According to r2SCAN, Pt-site Ni (NiPt) (site 2 of 4) in tetragonal Sc₂NbPt₉ [P4/mmm] (1 out of 18) has an a-axis lattice constant of 3.962 Å, a unit cell dimension c of 11.90 Å, a ⟨d_NN⟩ (dopant site, 12-fold coordination) of 2.772 Å and a lattice volume change on a per-atom basis of -1.032 %. At the r2SCAN level, Na-site Mg (MgNa) in monoclinic NaLi₂LaBi₂ [C2/m] (1 out of 4) shows an a-axis lattice constant of 8.312 Å, a b of 4.806 Å, a unit cell dimension c of 7.697 Å, a ⟨d_NN⟩ (dopant site, 14-fold coordination) of 3.273 Å and a lattice volume change on a per-atom basis of -1.511 %. According to r2SCAN, hexagonal CaMg₃ [P6₃/mmc] has an a-axis lattice constant of 6.853 Å, a unit cell dimension c of 5.284 Å, a density ρ of 1.746 g cm⁻³, a ⟨d_NN⟩ of 3.270 Å and a minimum distance between any two atoms of 3.237 Å. According to r2SCAN, rhombohedral RbO₃I [R3m] has an a-axis lattice constant of 6.389 Å and a unit cell dimension c of 7.874 Å. As measured, it has a = 6.413 Å. At the r2SCAN level, Ge substituting for P in KZnP [P63/mmc] (1 in 8) shows an a-axis lattice constant of 4.071 Å, a unit cell dimension c of 10.28 Å, a ⟨d_NN⟩ (dopant site, 3-fold coordination) of 2.404 Å and a lattice volume change on a per-atom basis of 1.842 %. According to r2SCAN, Pb substituting for V in scheelite-type ScVO4 [I41/a] (10% Pb) has an a-axis lattice constant of 4.896 Å, a unit cell dimension c of 10.63 Å, a ⟨d_NN⟩ (dopant site, 4-fold coordination) of 2.035 Å and a lattice volume change on a per-atom basis of 1.971 %. At the r2SCAN level, rhombohedral Ti₈Ta₆Al [R3̄] shows an a-axis lattice constant of 7.308 Å, a unit cell dimension c of 17.00 Å, a density ρ of 9.478 g cm⁻³, a ⟨d_NN⟩ of 2.730 Å and a minimum distance between any two atoms of 2.715 Å. At the r2SCAN level, N-site B (BN) in cubic Hf₃Zn₃N [Fd3̄m] (1 out of 4) shows an a-axis lattice constant of 12.00 Å, a ⟨d_NN⟩ (dopant site, 6-fold coordination) of 2.291 Å and a lattice volume change on a per-atom basis of 1.449 %. According to PBEsol, Sb-site Pb (PbSb) in tetragonal Mn₂Ni₉Sb [P4/mmm] (1 out of 4) has an a-axis lattice constant of 3.589 Å, a unit cell dimension c of 10.62 Å, a ⟨d_NN⟩ (dopant site, 12-fold coordination) of 2.618 Å and a lattice volume change on a per-atom basis of 0.496 %. At the r2SCAN level, hexagonal Hf₆MnSn₂ [P6̄2m] shows an a-axis lattice constant of 7.955 Å and a unit cell dimension c of 3.400 Å. At the r2SCAN level, stannite-type silver zinc tin sulfide shows an a-axis lattice constant of 5.484 Å and a unit cell dimension c of 12.18 Å. When it is measured, a = 5.786, c = 10.829 Å (pirquitasite, stannite type). According to r2SCAN, monoclinic Ga₄B₃As₇ [Cm] has an a-axis lattice constant of 6.485 Å, a b of 3.744 Å and a unit cell dimension c of 21.79 Å. At the PBEsol level, rhombohedral Ru₃Co₅Si₈ [R3] shows an a-axis lattice constant of 6.389 Å and a unit cell dimension c of 15.64 Å. At the r2SCAN level, Zr-site Nb (NbZr) (site 3 of 3) in tetragonal Zr₅Ti₃N₈ [P4/mmm] (Nb doping level: 10%) shows an a-axis lattice constant of 3.161 Å, a unit cell dimension c of 17.80 Å, a ⟨d_NN⟩ (dopant site, 6-fold coordination) of 2.262 Å and a lattice volume change on a per-atom basis of -0.831 %. According to r2SCAN, Fe substituting for Mn in KMnF3 [I4/mcm] (1 in 8) has an a-axis lattice constant of 5.857 Å, a unit cell dimension c of 8.387 Å, a ⟨d_NN⟩ (dopant site, 6-fold coordination) of 2.063 Å and a lattice volume change on a per-atom basis of -0.619 %. According to r2SCAN, rhombohedral GaAl₄N₂As₃ [R3m] has an a-axis lattice constant of 3.671 Å, a unit cell dimension c of 45.35 Å, a density ρ of 4.050 g cm⁻³, a ⟨d_NN⟩ of 2.140 Å and a minimum distance between any two atoms of 1.858 Å. According to HSE06, Br-site Cl (ClBr) (3-fold site) in monoclinic Li₂CaBr₄ [C2/m] (1 out of 20) has an a-axis lattice constant of 13.91 Å, a b of 4.298 Å, a unit cell dimension c of 7.066 Å, an average distance from the impurity site to its closest neighbour of 2.350 Å and a lattice volume change on a per-atom basis of -0.233 %. According to r2SCAN, In-site Ga (GaIn) (site 1 of 3) in tetragonal In₆AlSb₇ [I4̄m2] (1 out of 12) has an a-axis lattice constant of 4.573 Å, a unit cell dimension c of 45.31 Å, a ⟨d_NN⟩ (dopant site, 4-fold coordination) of 2.684 Å and a lattice volume change on a per-atom basis of -1.395 %. At the HSE06 level, orthorhombic In₂Al₃Sb₅ [Imm2] shows an a-axis lattice constant of 4.466 Å, a b of 22.34 Å, a unit cell dimension c of 6.308 Å, a density ρ of 4.850 g cm⁻³, a ⟨d_NN⟩ of 2.697 Å and a minimum distance between any two atoms of 2.663 Å. At the r2SCAN level, P substituting for As in Ba2ScAsO6 [Fm-3m] (1 in 4) shows an a-axis lattice constant of 7.967 Å, a ⟨d_NN⟩ (dopant site, 6-fold coordination) of 1.775 Å and a lattice volume change on a per-atom basis of -1.417 %. At the r2SCAN level, Rh-site Ni (NiRh) in cubic ScHfRhZn [F4̄3m] (1 out of 8) shows an a-axis lattice constant of 6.535 Å, a ⟨d_NN⟩ (dopant site, 8-fold coordination) of 2.800 Å and a lattice volume change on a per-atom basis of -0.501 %. According to PBEsol, BaAgSbSe3 [P21/m] has an a-axis lattice constant of 8.525 Å, a b of 4.230 Å, a unit cell dimension c of 9.360 Å, a density ρ of 6.158 g cm⁻³, a ⟨d_NN⟩ of 2.814 Å and a lattice parameter β (conventional cell) of 105.2 °. At the r2SCAN level, Ti-site Hf (HfTi) in rhombohedral Ti₂Nb₂C₃N [R3̄m] (1 out of 8) shows an a-axis lattice constant of 3.115 Å, a unit cell dimension c of 30.59 Å, a ⟨d_NN⟩ (dopant site, 6-fold coordination) of 2.220 Å and a lattice volume change on a per-atom basis of 1.421 %. At the r2SCAN level, Sn-site Si (SiSn) in orthorhombic CdSnPSb [I2₁2₁2₁] (1 out of 8) shows an a-axis lattice constant of 6.140 Å, a b of 6.276 Å, a unit cell dimension c of 12.19 Å, a ⟨d_NN⟩ (dopant site, 4-fold coordination) of 2.445 Å and a lattice volume change on a per-atom basis of -1.947 %.